Computed values

An O dopant on a N site in CaSnN₂ [I4̄2d] (1 of 16 replaced) was studied in r²SCAN, where its calculated largest gap near EF equals 1.589 eV and its calculated energy gap between occupied and unoccupied states equals 0.000 eV. In experiments on undoped CaSnN2 (R-3m), the band gap is 2.3 eV (UV-vis diffuse reflectance).

The (11-20) surface of CdHg2Zn2Se5 [R3m] (8.4 Å film) was studied in r²SCAN+rVV10, where its ionisation energy equals 5.82 eV.

Within MACE-MPA-0+D3(BJ) (machine-learned potential), an Al₂S₃(1 0 0) slab [C2/m] (7.4-Å-thick slab) is found to have a surface energy γ of 0.36 J/m².

Within PBEsol, ordered Ca₂Zn₀.₅Cd₀.₅N₂ [Cmmm] is found to have an average volume per atom of 16.3 Å³/atom.

ordered AlAs₀.₈Sb₀.₂ [Cm] was studied in HSE06, where its calculated largest gap near EF equals 1.681 eV and its calculated energy gap between occupied and unoccupied states equals 1.681 eV.

Within PBEsol, a GdZnPO(112̄0) slab [R3̄m] (3.9-Å-thick slab) is found to have a mean NN distance of 2.221 Å, a film thickness t from the outermost nuclear positions of 2.294 Å and a shortest interatomic distance of 2.121 Å.

MgCu₂SnSe₄ [P4̄2m] was studied in HSEsol (remark: doubtful: the average over energy may be far from the value at the Fermi level itself, and can even change the other way), where its electronic density of states near the Fermi level (within about 0.4 eV) equals 0.041 states/eV per atom.

a MgZrO₃(112̄0) slab [R3̄] (5.3-Å-thick slab) was studied in HSE06, where its calculated direct gap Eg,dir equals 5.614 eV.

Within PET-OMat-S (machine-learned potential), Cr₂Co₂NiPt₃ [Fmmm] is found to have an incompressibility of 184 GPa.

an ordered W₀.₅Mo₀.₅GeSi(0 1 0) slab [Amm2] (4.6-Å-thick slab) was studied in N12 (remark: doubtful: it includes the strain energy of another functional's geometry), where its surface energy γ equals 2.23 J/m².

Within HSE06, the neutral Sc vacancy (6-fold site) in Sc₃Ni₄Ge₄ [Immm] (33-atom supercell, elemental reference states) (remark: doubtful: it includes the strain energy of another functional's geometry) is found to have a formation energy of 3.45 eV.

Within HISS, a film, in (112̄0) orientation, of Pt₂ZnGe₂ (approximately 9 Å thick, indexed in the ordered unit cell, with Ag on the outermost Pt sites) is found to have a WF of 4.39 eV.

Within PBEsol, Pt substituting for Ag (site 1 of 2) in Ag2SiS3 [Cc] (1 in 12) is found to have a total spin moment ms of the cell of 1 μ_B and a largest local spin magnetic moment μ_spin of 0.322 μ_B.

Within r²SCAN, a Ge dopant on a Te site in chalcopyrite CuAlTe₂ (1 of 16 replaced) is found to have an energy of substitution of 2.27 eV.

a CaMg₃Cu₃(0001) slab [P6₃/m] (10.6-Å-thick slab) was studied in HSE06, where its WF equals 3.38 eV.

Within r²SCAN, C₄N₂H₁₂Br [P2₁/c] is found to have an average nearest-neighbor distance around Br (CN = 3) of 2.398 Å.

BaGa₂Ge₂ [P3̄m1] was studied in PBEsol, where its enthalpy of formation equals -0.35 eV per atom.

a MoPt₂Ag(1 1 0) slab [P4/mmm] (5.9-Å-thick slab) was studied in HISS+SOC, where its electronic density of states near the Fermi level (within about 0.2 eV) equals 0.406 states/eV per atom.

Within PBEsol, a Zn dopant on a Co site (site 1 of 4) in Sc₃Co₈Sn [P3m1] (1 of 24 replaced) is found to have an electronic density of states near the Fermi level (within about 0.4 eV) of 1.187 states/eV per atom, a spin polarization ratio near the Fermi energy of -34.77 %, a total spin moment ms of the cell of 18.36 μ_B and a largest local spin magnetic moment μ_spin of 0.997 μ_B.

CdSn₄Te₅ [I4/mmm] was studied in r²SCAN, where its a-axis lattice constant equals 4.474 Å and its unit cell dimension c equals 31.42 Å.

A Tl dopant on an Al site (site 2 of 2) in ordered Sc₃In₀.₂₅Al₀.₇₅ [P4/mmm] (1 of 6 replaced) was studied in r²SCAN+SOC (remark: doubtful: it includes the strain energy of another functional's geometry), where its energy of substitution equals 0.00 eV.

Within r²SCAN, the (100) surface of FePt2Ni6 [C2/m] (7.7 Å film) is found to have a calculated electronic band gap of 0.00 eV.

Within HSEsol, Hf₃AlP [Cmcm] is found to have a calculated electronic band gap of 0.00 eV.

Within SG4, a neutral N antisite on the C site in Ti₂Nb₃CN₄ [P6̄m2] (supercell of 40 atoms) is found to have an electronic density of states near the Fermi level (within about 0.4 eV) of 0.498 states/eV per atom.